{"formula": "IrPd2Ge4", "sg": "P-1", "case": "-2% uniaxial strain along [001]", "xc": "DFT-PBEsol", "remark": "doubtful: it relaxed to a cell whose proportions differ from the given one's by over 8%", "cell volume per atom [Å³/atom]": 16.2}
{"formula": "SnHf2S3Se3", "sg": "P3m1", "xc": "rev-vdW-DF2", "cell volume per atom [Å³/atom]": 23.7}
{"formula": "AlFe3Y2", "sg": "R-3m", "xc": "PET-OMat-S (machine-learned potential)", "cell volume per atom [Å³/atom]": 16.5}
{"formula": "InAl4NSb4", "sg": "I-4", "case": "at 1 GPa", "xc": "DFT-r2SCAN", "cell volume per atom [Å³/atom]": 24.5}
{"formula": "La4GeAsTe2", "sg": "P2/m", "case": "-0.5% biaxial strain in the (010) plane", "xc": "DFT-HSE06", "cell volume per atom [Å³/atom]": 31.8}
{"formula": "Al4GaY2Si", "sg": "Amm2", "xc": "DFT-HSE06", "cell volume per atom [Å³/atom]": 19.0}
{"formula": "Fe4Ni3Mn", "sg": "Pmmm", "xc": "HISS", "remark": "doubtful: it relaxed to a cell whose proportions differ from the given one's by over 8%", "cell volume per atom [Å³/atom]": 12.7}
{"formula": "rubidium calcium hydride", "sg": "Pm-3m", "case": "+0.8% equibiaxial strain in (001)", "expt.": "unstrained RbCaH3 (Pm-3m): volume 18.80 Å³/atom (diffraction)", "xc": "DFT-r2SCAN", "cell volume per atom [Å³/atom]": 18.7}